First-principles data

rhombohedral copper chromium disulfide (CuCrS2) (R3m), (11-20) facet, 5.2 Å thin film by WC → largest on-site spin moment 3.107 μ_B
ScAuGa (P-6m2), neutral Au-on-Ga antisite, 36-atom cell by r2SCAN (remark: doubtful) → mean density of states in a window of roughly ±0.4 eV centred on EF 0.420 states/eV per atom
triclinic indium silver telluride InAg8Te6 (P1), dopants far apart by HSE06 (remark: doubtful: it includes the strain energy of another functional's geometry) → defect–defect interaction energy (negative if attractive) 0.305 eV
V5S8 (C2/m) by BLYP → mean density of states in a window of roughly ±0.4 eV centred on EF 0.778 states/eV per atom, near-EF spin polarization 15.20 %, largest on-site spin moment 1.448 μ_B [expt.: ordered moment 1.5 μB (for V, neutron diffraction)]
cubic potassium lithium tantalum oxide KLi3Ta4O12 (Im-3) by TM → calculated largest eigenvalue gap in the neighborhood of the Fermi level 3.127 eV, calculated gap between the highest occupied and lowest unoccupied levels 3.127 eV
trigonal Mo4SSe2Te5 (P3m1) by HSE06 → calculated largest eigenvalue gap in the neighborhood of the Fermi level 0.507 eV, calculated gap between the highest occupied and lowest unoccupied levels 0.507 eV
TaNbMo2 (P4/mmm) by PBEsol → ΔEf -0.16 eV/atom
Pt2ZnSi2 (C2/m), (110) surface, 12.4 Å film by optB88-vdW → mean density of states in a window of roughly ±0.2 eV centred on EF 0.255 states/eV per atom
Sc2CoSnO6 (R3), neutral Sc-on-Co antisite, 40-atom cell by r2SCAN+rVV10 → calculated largest eigenvalue gap in the neighborhood of the Fermi level 0.995 eV, calculated gap between the highest occupied and lowest unoccupied levels 0.000 eV
Fe2CoAl (F-43m), (110) surface, 6.0 Å film by PBEsol+SOC → mean density of states in a window of roughly ±0.2 eV centred on EF 0.952 states/eV per atom, largest on-site spin moment 2.540 μ_B, largest magnitude of the atomic orbital moment μL 0.069 μ_B
tetrataenite (NiFe), (110) facet, 8.7 Å thin film by PBEsol+DMFT → largest long-lived d-shell local moment in the paramagnetic state 2.673 μ_B, max. instantaneous d moment 2.839 μ_B
cubic strontium lanthanum cobalt hydride SrLaCoH6 (F-43m), (110) facet, 10.3 Å thin film by PBEsol+SOC → work function 2.88 eV
monoclinic zinc bismuth oxide ZnBi2O4 (C2/m) by PBEsol → polycrystalline shear wave velocity 1.859 km/s, Debye temperature from elastic constants 251.5 K
monoclinic Ba-Al compound Ba2Al (C2/m) by PET-MAD-S 1.6 (machine-learned potential) → bulk modulus 15 GPa
tetragonal Ta-Pt-Zn compound TaPt4Zn3 (P4/mmm), neutral Pt-site vacancy (next to 4 Pt, 4 Ta and 4 Zn), 32-atom supercell, elemental reference states by HSE06 (remark: doubtful: it includes the strain energy of another functional's geometry) → ΔEf 2.89 eV
hexagonal scandium cobalt germanide ScCoGe (P-62m), (10-10) facet, 5.5 Å thin film by HSE06 → net magnetic moment μ 0.60 μB/atom
tetragonal barium magnesium aluminum germanide Ba2MgAl3Ge4 (P-4m2), neutral Ge-site vacancy (site 2 of 3), periodic cell with 30 atoms by r2SCAN → mean radial displacement of the defect's first coordination shell (positive outward) 0.159 Å, maximum change in position of a host atom 0.295 Å
cubic Mn-Co-Al compound Mn2CoAl (F-43m), Au dopant on an Al site, x_Au = 6.25% by r2SCAN (remark: doubtful: the run may have ended in a false, metastable or unconverged electronic or spin state) → length of lattice vector a 5.904 Å, average bond length at the dopant site (8 nearest neighbors) 2.623 Å, volume change per atom -0.140 %
trigonal hafnium vanadium indium carbide HfV3In2C2 (P3m1), (11-20) facet, 4.6 Å thin film by PBEsol → surface energy γ 2.22 J m-2
trigonal copper germanium selenide (Cu2GeSe3) (P31m), Al dopant on a Ge site, sublattice concentration 1/6 by HSE06 → energy of substitution -2.27 eV
monoclinic Sr-Ir-Ga compound Sr3Ir2Ga4 (C2/m) by r2SCAN → Debye temperature from elastic constants 187.7 K
CdSnAsSb (Cc), (010) surface, 17.9 Å film by PET-MAD-S 1.6+D3(BJ) (machine-learned potential) → surface energy γ 0.62 J m-2
CoCu3Sn6 (P3m1) by MACE-MPA-0 (machine-learned potential) → polycrystalline shear wave velocity 1.805 km/s, Debye temperature from elastic constants 220.0 K
B19 PtV (Pmma), (001) facet, 14.2 Å thin film by rev-vdW-DF2 → mean density of states in a window of roughly ±0.2 eV centred on EF 1.172 states/eV per atom
ilmenite-type ZnSiO3 (R-3), Au substituting for Si, 1 in 8 by PBEsol (remark: doubtful) → calculated largest eigenvalue gap in the neighborhood of the Fermi level 1.232 eV
trigonal Hg3Cd3S5Te (P3m1), Ga dopant on a Hg site (site 3 of 3), sublattice concentration 1/9 by r2SCAN (remark: doubtful) → total spin magnetic moment of the cell 0.333 μ_B, largest on-site spin moment 0.027 μ_B
triclinic LiC2HO2 (P-1), (010) facet, 4.7 Å thin film by r2SCAN+rVV10 (remark: doubtful: it includes the strain energy of another functional's geometry) → surface energy γ 0.40 J m-2
hexagonal SrAs2O6 (P6_3/mcm), (10-11) facet, 7.9 Å thin film by HSE06 → ⟨dNN⟩ 1.829 Å, film thickness measured between the outermost atomic centers 8.269 Å, shortest interatomic contact 1.635 Å
monoclinic silver metaborate (AgBO2) (C2/c) by HSE06+D3 → mean interatomic distance between silver and its 2 nearest neighbouring atoms 2.178 Å
monoclinic Zr2Hf4CN5 (C2/m), (010) facet, 9.6 Å thin film by HSE06 (remark: doubtful: it includes the strain energy of another functional's geometry) → surface energy γ 2.95 J m-2
orthorhombic Ti-Re-Pd-Cu compound TiRe3Pd10Cu2 (Pmmm) by PBEsol → ΔEf 0.13 eV/atom
cobalt metal (Co), (0001)-cut slab, roughly 10 Å in thickness, outermost Co sites occupied by Ir by MS1 → work function 5.27 eV